rev-vdW-DF2 gives cubic B$_3$InN$_4$ (space group P-43m) an enthalpy of formation of -0.32 eV atom⁻¹. GGA-PBE gives fcc Au (+2% biaxial strain in the (001) plane, other dimensions held) a basal-plane ρλ of 8.969 10⁻¹⁶ Ω m², a ρλ along the c-axis of 9.002 10⁻¹⁶ Ω m², an E$_{strained}$ − E$_{unstrained}$ of 11.58 meV/atom and a direction-averaged in-plane stress σ$_{ip}$ (positive for tension) of 4.758 GPa. PBE0@PBE predicts that otavite (CCdO$_3$) has a calculated electronic band gap of 5.47 eV. GGA-PBEsol gives WC-type MoP (remark: without LO-TO splitting) a maximum zone-center phonon frequency (no LO-TO splitting) of 412 cm⁻¹. When MoP (P-6m2) is measured, the highest zone-centre phonon is 409 cm⁻¹ (single crystal, Raman at room temperature).